First-principles data

lithium fluoride (LiF) (space group Fm-3m) by vdW-DF-cx => lattice parameter a 4.050 Å [experiment: a = 4.017 Å]
ordered scheelite-type bismuth iron molybdate by revPBE+D3 (remark: D3 may have made this false) => lattice parameter a 16.936 Å, lattice parameter b 11.733 Å, unit-cell edge length c 5.294 Å, angle between the a and c axes 107.64 deg
L12 trinickel silicide by r2SCAN+D4 => lattice parameter a 3.454 Å [experiment: a = 3.504 Å (Cu3Au type)]
titanium(III) oxybromide (TiOBr) (space group Pmmn) by HSE06+D3 => lattice parameter a 3.464 Å, lattice parameter b 3.749 Å, unit-cell edge length c 8.349 Å [experiment: a = 3.487, b = 3.787, c = 8.529 Å (diffraction, on the paper's own axes)]